First-principles data

formula & symmetry & method & total magnetic moment per atom [μB/atom] & experiment \\
\hline
Ag$_2$NbF$_8$ & No. 12 & r2SCAN+rVV10 & 0.09 & - \\
CaFeF$_5$ & No. 15 & r2SCAN+U & 0.00 & - \\
Ti$_3$Ga$_2$ & No. 127 & r²SCAN & 0.00 & - \\
CsTlPuTe$_3$ & No. 11 & r2SCAN+rVV10 & 0.74 & - \\
Rb$_2$IrF$_6$ & No. 164 & r²SCAN & 0.00 & - \\
CaMnFeSi2 & I-4m2 & r²SCAN & 0.00 & - \\
MnCoAl5 & P4/mmm & r²SCAN & 0.50 & - \\
KBaFe$_2$Cl$_8$ & No. 2 & r2SCAN+U+rVV10 & 0.75 & - \\
V$_3$Rh$_5$ & No. 38 & r²SCAN & 0.00 & - \\
FePd9Sb2 & P4/mmm & r²SCAN & 0.37 & - \\
L12 MnPt$_3$ & - & r²SCAN & 1.14 & net moment 1.01 μB/atom (give or take 0.08, on a bulk sample) \\
Ni$_2$PtGa & No. 123 & r²SCAN & 0.24 & - \\
Y$_5$Mg$_4$Pd & No. 123 & r²SCAN & 0.07 & - \\
Na$_2$Cr$_2$VSe$_6$ & No. 12 & r²SCAN & 0.64 & - \\
Ba$_2$CaAmO$_6$ & No. 14 & r²SCAN & 0.30 & - \\
HfCo$_5$ & No. 216 & r²SCAN & 1.29 & - \\
Mg$_7$NiSi$_4$O$_{16}$ & No. 2 & r2SCAN+U & 0.07 & - \\
Na2Cu2USe4 & C2/m & r²SCAN & 0.00 & - \\
K$_2$RhF$_6$ & No. 164 & r²SCAN & 0.00 & - \\
Y$_{12}$Co$_6$Sb & No. 204 & r²SCAN & 0.06 & - \\
ScMn$_3$Pt$_4$ & No. 51 & r²SCAN & 0.00 & - \\
Na3PtO4 & P2/c & r²SCAN & 0.00 & - \\
ScMgNiIr & F-43m & r²SCAN & 0.04 & - \\
VCrGa & No. 107 & r²SCAN & 0.00 & - \\